Compound, Space group, System, Method, Volume [Å³ per atom], measured
β-silicon nitride, -, at 9 GPa, GFN1-xTB (tight binding), 10.9, "Si3N4 (P63/m) at ambient pressure: volume = 10.40 Å³/atom (295 K, diffraction)"
Lu4PdGe8, No. 25, at 5 GPa, PBE, 19.0, -
Al3P2As, P3m1, -1.2% uniaxial strain along [0001], PBE, 21.6, -
PdAuSn8, No. 21, -, PBE, 25.6, -
NaTaN2, No. 166, -, PBE, 14.2, -
rock-salt BaSe, Fm-3m, -, r2SCAN+D3(BJ), 36.3, volume = 35.94 Å³/atom (diffraction)
BiSbSTe2, No. 160, -, PET-MAD-S 1.6+D3(BJ) (machine-learned potential), 30.7, -
18H-silicon carbide, -, +2% biaxial strain in the (11-20) plane, PBEsol, 10.7, unstrained SiC (R3m): volume = 10.35 Å³/atom (diffraction)